{"compound": "CuAl2-type Ta2Ni", "space_group": "I4/mcm", "method": "SevenNet-0 (machine-learned potential)", "cell volume per atom [Å^3/atom]": 15.8, "lab value": "volume 15.55 Å³/atom (diffraction)"}